Simulation summary

Crystal	Space group	Case	experiment	Theory	Remark	Result
rock-salt ScS	Fm-3m	(110) surface, 3.6 Å film	-	BLYP	-	specific surface energy 0.78 J m-2
tetragonal magnesium monoxide	P42/mnm	neutral oxygen-site vacancy (V_O), 32-atom cell, Mg-rich	-	GGA-PBEsol	-	formation energy 0.77 eV
trigonal BaO9Sr2Ti3	P-3m1	-	-	LAK	doubtful: it includes the strain energy of another functional's geometry	heat of formation -3.48 eV atom⁻¹
hexagonal ordered Ge1.5Si1.5N4	P-6	neutral silicon-on-nitrogen antisite (Si_N) (next to 2 Ge and 1 Si), 28-atom cell, from the pure elements	-	revTPSS	doubtful: it includes the strain energy of another functional's geometry	formation energy 5.32 eV
LiSbTe2	P-421m	(100) surface, 14.6 Å film	-	rev-vdW-DF2	-	calculated band-gap energy 0.54 eV
galena (PbS)	Fm-3m	(110) surface, 12.5 Å film	bulk PbS (Fm-3m): band gap = 0.4 eV (bulk)	HSE06@PBE	-	calculated band-gap energy 1.56 eV
Al3GaO6	Cm	Zn substituting for Ga, 1 in 4	-	GGA-PBE	-	net spin magnetisation per cell 0.982 μ_B; maximum site-projected spin moment 0.096 μ_B
LiAl3	-	(111) film, about 12 Å thick, with In for the outermost Al	-	PBE+D3	-	E_vac − EF 3.80 eV
MgCd2Zn3O6	P3m1	Al substituting for Zn (site 3 of 3), 16.7% Al	-	GGA-PBE	-	unit-cell parameter a 3.373 Å; unit-cell parameter c 16.73 Å; doped-site bond distance d_avg, averaged over the 4 nearest neighbours 1.916 Å; relative change in volume per atom -0.556 %
orthorhombic ordered In0.5Al0.5N	Pmc21	neutral indium-site vacancy (V_In), 32-atom cell	In0.5Al0.5N (alloy, wurtzite, P63mc): optical gap = 2.56 eV (film, sputtered on sapphire, degenerate n-type 10^20-10^21 cm-3, Burstein-Moss shifted)	GGA-PBE	-	calculated max. energy gap near EF 0.645 eV; calculated HOMO-LUMO energy gap ΔEHL 0.151 eV
rhombohedral CuMgO3	R-3	-	-	r²SCAN	doubtful	calculated HOMO-LUMO energy gap ΔEHL 0.072 eV
In2Ga2AlAs3P2	Cm	-	-	PBE+D3	-	conduction-band effective mass 0.05 mₑ
L11 CoPt(10-10) surface	-	4.6 Å film	-	GGA-PBEsol	-	density of electronic states g(E) within roughly 0.2 eV on either side of the Fermi level 1.284 states/eV per atom; spin polarization P close to the Fermi level -67.40 %; maximum site-projected spin moment 2.006 μ_B
CdCl2	P-4m2	-	-	LDA	-	harmonic mean of the directional hole effective masses 0.802 mₑ
HfO2	Pbca	neutral Hf vacancy, 24-atom cell, O-rich	-	GGA-PBE	doubtful	formation energy 6.32 eV
orthorhombic ordered Ge0.5Si0.5O2(100) surface	Cmmm	6.1 Å film	-	rSCAN	-	ionization potential (IP) 8.68 eV
tetragonal O8ScSi2Ta	I-4m2	neutral silicon-site vacancy (V_Si) (site 1 of 2), 36-atom cell, from the pure elements	-	rSCAN	doubtful: it includes the strain energy of another functional's geometry	formation energy 12.73 eV
orthorhombic calcium diantimonide	Cmcm	-	-	GGA-PBEsol	-	density of electronic states g(E) within roughly 0.4 eV on either side of the Fermi level 0.334 states/eV per atom
Cr2BrCl5	-	sheet	-	SevenNet-l3i5 (machine-learned potential)	-	heat of formation -1.14 eV atom⁻¹
ScNbSi2	Pmn21	-	-	rVV10	doubtful: it includes the strain energy of another functional's geometry	heat of formation -0.64 eV atom⁻¹
orthorhombic CoFeNi	Imm2	-	-	EAM (force field)	without LO-TO splitting	ω_max(Γ) 265 1/cm
B1 tantalum(IV) carbide	-	neutral nitrogen at an interstitial site (N_i), 32-atom cell, Ta-rich	-	MACE-MPA-0 (machine-learned potential)	-	formation energy 2.86 eV
monoclinic trimanganese diphosphide	C2/m	-	-	r2SCAN+rVV10	-	density of electronic states g(E) within roughly 0.4 eV on either side of the Fermi level 0.615 states/eV per atom; spin polarization P close to the Fermi level -0.82 %; maximum site-projected spin moment 3.108 μ_B
trigonal PdSeTe	P3m1	iodine replacing tellurium (I_Te), 25% I	-	GGA-PBEsol	-	density of electronic states g(E) within roughly 0.4 eV on either side of the Fermi level 0.481 states/eV per atom
orthorhombic LiN3Si2	Cmc21	antimony replacing silicon (Sb_Si), 1 in 12	undoped LiN3Si2 (Cmc21): optical gap = 6.4 eV (the energy of exciton creation, at an unstated temperature, by diffuse reflectance)	GGA-PBE	-	calculated max. energy gap near EF 1.910 eV; calculated HOMO-LUMO energy gap ΔEHL 0.347 eV
w-boron nitride	P63mc	neutral boron-site vacancy (V_B), 48-atom cell, N-rich	-	GGA-PBEsol	doubtful: it includes the strain energy of another functional's geometry	formation energy 5.41 eV
monoclinic AlAs2Br2Nb	Pm	-	-	WC	doubtful: the gap is so narrow that the bands may be inverted	harmonic mean of the directional hole effective masses 0.668 mₑ
orthorhombic copper antimony disulphide(100) surface	Pnma	15.0 Å film	CuSbS2 (Pnma): electron affinity = 3.43 eV (XPS)	GGA-PBEsol	-	electron affinity χ 4.89 eV
trigonal AlAsGa3N3	P3m1	neutral nitrogen-site vacancy (V_N) (site 3 of 6), 48-atom cell	-	GGA-PBE	-	density of electronic states g(E) within roughly 0.4 eV on either side of the Fermi level 0.172 states/eV per atom
trigonal CdMg2O6Zn3	P3m1	nitrogen replacing oxygen (N_O) (site 3 of 6), 1 in 18	-	GGA-PBE	-	unit-cell parameter a 3.336 Å; unit-cell parameter c 16.29 Å; doped-site bond distance d_avg, averaged over the 4 nearest neighbours 2.043 Å; relative change in volume per atom 0.592 %
monoclinic magnesium metagermanate	C2/m	neutral oxygen-site vacancy (V_O) (site 3 of 3), 30-atom cell, from the pure elements	-	GGA-PBE	-	formation energy 3.35 eV
cubic GeMo(001) surface	P213	5.0 Å film	-	GGA-PBE	doubtful	E_vac − EF 4.52 eV